{"compound": "Sc2Cr3O12", "space_group": "R-3", "method": "G0W0@r²SCAN", "bandgap calculated with G0W0 [eV]": 4.57}
{"compound": "titanite-type CaSi2O5", "space_group": "C2/c", "method": "G0W0@r²SCAN", "bandgap calculated with G0W0 [eV]": 8.44}
{"compound": "NaBa2PI2", "space_group": "P-3m1, #164", "method": "G0W0@r²SCAN", "bandgap calculated with G0W0 [eV]": 2.70}
{"compound": "Bi2GeS4", "space_group": "R-3m, #166", "method": "G0W0@r²SCAN", "bandgap calculated with G0W0 [eV]": 1.22}
{"compound": "Ga2O3", "space_group": "P-3m1", "measured": "Ga2O3 (C2/m): band gap 4.9 eV (bulk)", "method": "G0W0@r²SCAN", "bandgap calculated with G0W0 [eV]": 3.11}
{"compound": "Si3C5", "space_group": "P-43m", "method": "G0W0@r²SCAN", "bandgap calculated with G0W0 [eV]": 2.58}
{"compound": "SnGeO2F4", "space_group": "P-1", "method": "G0W0@r²SCAN", "bandgap calculated with G0W0 [eV]": 5.98}
{"compound": "ordered Mg0.5Cd0.5Se", "space_group": "P-4m2, #115", "method": "G0W0@r²SCAN", "bandgap calculated with G0W0 [eV]": 3.08}
{"compound": "TlIn(BO3)2", "space_group": "R-3, #148", "method": "G0W0@r²SCAN", "bandgap calculated with G0W0 [eV]": 3.87}
{"compound": "CdCl2", "space_group": "R-3m", "measured": "band gap 6.4 eV (single crystal, near-normal-incidence reflectance)", "method": "G0W0@r²SCAN", "bandgap calculated with G0W0 [eV]": 5.94}
{"compound": "Ba3AlHO4", "space_group": "Pnma, #62", "method": "G0W0@r²SCAN", "bandgap calculated with G0W0 [eV]": 6.33}
{"compound": "Ba3AlO3NH2", "space_group": "Fmm2, #42", "method": "G0W0@r²SCAN", "bandgap calculated with G0W0 [eV]": 5.22}